DFT results

crystal, symmetry, case, functional, calculated smallest direct gap [eV], measured
GaAl4P5, Imm2, on the lattice of GaAl4As5, PBE0@PBE, 3.123, -
Al6 As2 P1 Sb3, Cm, -, PBE+D3(BJ), 0.464, -
As1 Ca2 Rb2 Sb1, P4mm, +0.5% isotropic strain within the (001) plane, GW (G0W0 from PBE), 2.303, -
indium oxide, Pbcn, [001] axis strained uniaxially by -3.6%, HSE06@PBE, 2.500, "unstrained In2O3 (cubic bixbyite, Ia-3): band gap = 2.7 eV (single crystal, photoemission)"